Computed values

Within rVV10, MoSeTe in P6̄m2 is found to have a formation energy from the elements of -0.36 eV per atom. ZrSi₃C₂Ge₂ in Pmm2 was studied in r2SCAN (remark: doubtful: it includes the strain energy of another functional's geometry), where its formation energy from the elements equals 0.14 eV per atom. Within LAK, TaTiGe₂Si₂ in F222 (remark: doubtful: it includes the strain energy of another functional's geometry) is found to have a formation energy from the elements of -0.25 eV per atom. Within r2SCAN, ScTiO3 in R-3c is found to have a formation energy from the elements of -3.33 eV per atom. Within SevenNet-l3i5 (machine-learned potential), PbCdSSe in P4/mmm is found to have a formation energy from the elements of -0.46 eV per atom. DyCr6Ge6 in P6/mmm was studied in PBE, where its formation energy from the elements equals -0.19 eV per atom. Within PET-OMat-S (machine-learned potential), FeCo4Ni3 in P-4m2 is found to have a formation energy from the elements of -0.02 eV per atom. Within PBE, Fe₂CoMn in P4/mmm is found to have a formation energy from the elements of 0.04 eV per atom. Hf₂VNb₃N₆ in P3m1 was studied in AM05 (remark: doubtful: it includes the strain energy of another functional's geometry), where its formation energy from the elements equals -1.32 eV per atom. HfZrN2 in P4/mmm was studied in PBEsol, where its formation energy from the elements equals -1.91 eV per atom. Ba₄AlGa₃Si₄H₄ in P3m1 was studied in optB88-vdW (remark: doubtful: it includes the strain energy of another functional's geometry), where its formation energy from the elements equals -0.56 eV per atom. Within LDA, ZrTiO₄ (zirconium titanate) in P2₁ is found to have a formation energy from the elements of -3.65 eV per atom. As measured, ZrTiO4 (alloy, Pbcn) has a formation enthalpy of -2024 kJ/mol (298 K, oxide-melt solution calorimetry). Within SevenNet-0 (machine-learned potential), BaPO2I in Cmcm is found to have a formation energy from the elements of -1.87 eV per atom. Within SevenNet-0 (machine-learned potential), PdCd₂ in I4/mcm is found to have a formation energy from the elements of -0.32 eV per atom. Within r2SCAN, SnGe₅Si₂ in P3m1 (ordering with P3m1 symmetry, 10% of pairs unlike) is found to have a formation energy from the elements of 0.07 eV per atom. AlCu in Pm3̄m was studied in PBEsol (remark: doubtful: it includes the strain energy of another functional's geometry), where its formation energy from the elements equals -0.16 eV per atom. In experiments on AlCu (C2/m), the formation enthalpy is -9.8 kcal/mol (298 K). FeNiSi₂O₆ in R3̄ was studied in RPBE (remark: doubtful: it includes the strain energy of another functional's geometry), where its formation energy from the elements equals -1.54 eV per atom. AuO2 in Cmcm was studied in r2SCAN+rVV10, where its formation energy from the elements equals 0.21 eV per atom. BaCaSn₂O₆ in P4/mmm was studied in revPBE+D3 (remark: doubtful: it includes the strain energy of another functional's geometry), where its formation energy from the elements equals -2.06 eV per atom. CsTlSnF₆ in P3m1 was studied in PBEsol, where its formation energy from the elements equals -2.50 eV per atom. Within PBE, Zr2IrAuSn2 in R3m (remark: doubtful: it includes the strain energy of another functional's geometry) is found to have a formation energy from the elements of -0.69 eV per atom. Within PBE, RuCo₂NiSi₈ in C2/m is found to have a formation energy from the elements of -0.40 eV per atom. Within LDA, Pb₃Ge₂Te₅ in R3̄m (remark: doubtful: it includes the strain energy of another functional's geometry) is found to have a formation energy from the elements of -0.23 eV per atom. TiMo₃N₄ in P2/m was studied in PBE, where its formation energy from the elements equals -0.73 eV per atom.